{"formula": "Ag3NbS4", "sg": "I-43m", "xc": "r2SCAN+rVV10", "volume [A^3/atom]": 19.1}
{"formula": "Al1 As1 Se1 Zn1", "sg": "R3m, #160", "xc": "DFT (PBEsol)", "remark": "without LO-TO splitting", "highest optical phonon frequency at Γ [1/cm]": 363}
{"formula": "MgPtCuGa", "sg": "F-43m", "xc": "rVV10+SOC", "electronic density of states near the Fermi level (within about 0.2 eV) [states/eV per atom]": 0.319, "mean Fermi velocity ⟨vF⟩ [10⁵ m/s]": 9.844}
{"formula": "PdPtH6", "sg": "R-3", "case": "-0.8% biaxial strain in the (10-10) plane", "xc": "hybrid DFT (HSE06)", "calculated energy band gap [eV]": 0.00}
{"formula": "Cr2 Ta1 W1", "sg": "Fm-3m, #225", "xc": "SOGGA", "volume [A^3/atom]": 13.8}
{"formula": "Al1 Ba1 Ga1 O4", "sg": "Cc, #9", "xc": "hybrid DFT (HSE06)", "bulk modulus B0 [GPa]": 84}
{"formula": "Ac2 Cs2 S3 Se1", "sg": "Pm, #6", "case": "uniaxial [100] strain of -0.8%", "xc": "DFT (PBEsol)", "calculated energy band gap [eV]": 2.38}
{"formula": "Cs2 O6 Os1 Sr1", "sg": "Fm-3m, #225", "xc": "DFT (r2SCAN)", "volume [A^3/atom]": 16.9}
{"formula": "YMgNS", "sg": "R-3m", "xc": "r2SCAN+D3(BJ)", "calculated density [g cm⁻³]": 3.674, "mean distance to the closest neighbouring atom [Å]": 2.360, "a-axis lattice constant [Å]": 3.731, "c-axis lattice parameter [Å]": 35.83, "avg. NN distance at the Mg site (4 neighbors) [Å]": 2.204}
{"formula": "zincblende gallium nitride", "case": "under 6 GPa", "xc": "GFN1-xTB (tight binding)", "volume [A^3/atom]": 12.2, "measured": "GaN (P63mc) at ambient pressure: volume 11.52 Å³/atom (diffraction)"}
{"formula": "Al3 As1 N1 P1", "sg": "Imm2, #44", "case": "under 2.5 GPa", "xc": "DFT (r2SCAN)", "a-axis lattice constant [Å]": 3.655, "cell length b [Å]": 3.658, "c-axis lattice parameter [Å]": 14.98, "calculated density [g cm⁻³]": 3.331, "mean distance to the closest neighbouring atom [Å]": 2.167, "minimum first-shell coordination distance d_min of As [Å]": 2.363}
{"formula": "PtS (platinum(II) sulfide)", "sg": "P42/m, #84", "case": "(001) biaxial strain, ε∥ = +1.5%, ε⊥ = 0", "xc": "DFT (r2SCAN)", "calculated lowest direct bandgap [eV]": 0.420, "measured": "unstrained PtS (P42/mmc): optical gap 0.8 eV (298 K)"}
{"formula": "Ca2WO5", "sg": "C2/c", "xc": "hybrid DFT (HSE06)", "enthalpy of formation [eV/atom]": -2.73}
{"formula": "In3 Rh2 Sn1", "sg": "Fmm2, #42", "xc": "DFT (r2SCAN)", "shear sound speed (polycrystalline) [km/s]": 2.054, "ΘD (elastic) [K]": 253.3}
{"formula": "Ge1 Si4 Sn3", "sg": "Cmm2, #35", "xc": "DFT-LDA", "remark": "without LO-TO splitting", "highest optical phonon frequency at Γ [1/cm]": 437}
{"formula": "Ba2 O1 P2 Sc2", "sg": "I4/mmm, #139", "xc": "DFT (r2SCAN)", "bulk modulus B0 [GPa]": 36}
{"formula": "Cs4 H5 K1", "sg": "R-3m, #166", "xc": "r2SCAN+SOC", "remark": "doubtful", "harmonic mean of the directional hole effective masses [m0]": 0.793}
{"formula": "Cd3InGa2P3Se3", "sg": "Cm", "xc": "PET-OMAD-S (machine-learned potential)", "shear sound speed (polycrystalline) [km/s]": 2.261, "ΘD (elastic) [K]": 258.9}
{"formula": "Al1 La1 N4 Sc2", "sg": "Pmmm, #47", "xc": "DFT (r2SCAN)", "enthalpy of formation [eV/atom]": -1.55}
{"formula": "CsBi2F7", "sg": "Cmmm", "case": "+1.5% uniaxial strain along [001]", "xc": "DD-RSH-CAM", "calculated energy band gap [eV]": 7.10}
{"formula": "O5 Sc2 Se1 Sr3", "sg": "P4/mmm, #123", "xc": "r2SCAN+D3(BJ)-ATM", "volume [A^3/atom]": 16.4}
{"formula": "Al1 As3 Ga3 Sb1", "sg": "Amm2, #38", "xc": "MACE-MPA-0 (machine-learned potential)", "enthalpy of formation [eV/atom]": -0.31}
{"formula": "Ca1 Cu1 Ir1 La1", "sg": "Amm2, #38", "xc": "AM05", "electronic density of states near the Fermi level (within about 0.2 eV) [states/eV per atom]": 0.570, "mean Fermi velocity ⟨vF⟩ [10⁵ m/s]": 3.999}
{"formula": "Nb1 Ni1 Ta2", "sg": "P4/mmm, #123", "xc": "vdW-DF3-opt1", "frequency of the lowest Γ-point optical mode (negative values denote imaginary frequencies) [1/cm]": 89.68}